Calculated properties

Ba₂CsF₅ in I4/mmm / DFT (PBEsol) / lowest optical phonon at the zone centre (negative if imaginary): -66.71 cm⁻¹ / mean electronic relative permittivity: 2.426 / long-wavelength refractive index (mean over directions): 1.558 / birefringence (extraordinary less ordinary index): -0.023
MnPt₂ in Immm / MACE-MPA-0 (machine-learned potential) (remark: not the ground state) / lowest optical phonon at the zone centre (negative if imaginary): 80.60 cm⁻¹
As₂Mg₂NaRb in P4mm / DFT (PBEsol) / bulk modulus: 23 GPa
FeLuO₃ in R3̄c / r2SCAN meta-GGA / magnetic moment: 1.0 μB per atom; vs experiment: FeLuO3 (orthoferrite, Pnma): saturation moment per atom 0.0108 μB (in a saturating field, weak ferromagnetic moment of canted antiferromagnet)
Cu₃Nb₄ in P6/mmm / PET-MAD-S 1.6 (machine-learned potential) / formation energy: 0.0 eV per atom
BaSrAl2Ga2O8 in P-3, +1% biaxial strain in the (0001) plane, other dimensions held / r2SCAN+SOC / computed smallest direct gap: 4.215 eV
AgAs₂AuBa₂ in P6̄m2 / r2SCAN+SOC / density of states within about 0.2 eV of the Fermi level: 0.020 states/eV per atom
CdMg₄O₅ in I4̄m2 / r2SCAN meta-GGA / static dielectric constant: 7
CdHg₃Te₄ in P4̄3m / Stillinger-Weber (force field) / volume: 34 Å³ per atom
BaScSe2 in R-3m / SCAN / formation energy: -2.0 eV per atom
As₄Mg₂PbSi in I4̄ / SevenNet-l3i5 (machine-learned potential) / formation energy: -0.2 eV per atom
Hg₇S₃SeTe₃ in R3m / PET-OMat-S (machine-learned potential) / volume: 32 Å³ per atom
Br₂CsF₄RbTe in I4̄m2 / r2SCAN meta-GGA / hole mass (harmonic mean over directions): 0.880 m_e / highest zone-centre vibration of the computed cell: 477.8 cm⁻¹ / energy of mixing from Rb2TeF4Br2 and Cs2TeF4Br2 in the I4/mmm structure: 3.063 meV/atom
TaWV2S8 in Pmm2 / TM / magnetic moment: 0.1 μB per atom
TaV in P4/nmm, keeping the VW lattice / r2SCAN meta-GGA / resistivity from phonons at 300 K (in the basal plane): 23.30 μΩ cm / resistivity from phonons at 300 K (along c): 24.66 μΩ cm / electron-phonon coupling constant λ: 1.263 / electrons' mean free path at 300 K: 2.059 nm; vs experiment: unstrained Ta0.5V0.5 (alloy, Im-3m): electron–phonon coupling constant 0.558 (by McMillan's formula, McMillan formula)
CuAu-ordered AlCuSe₂, uniaxial [110] strain of +1.6%, laterally clamped / rVV10 (remark: without LO-TO splitting) / highest zone-center phonon: 349 cm⁻¹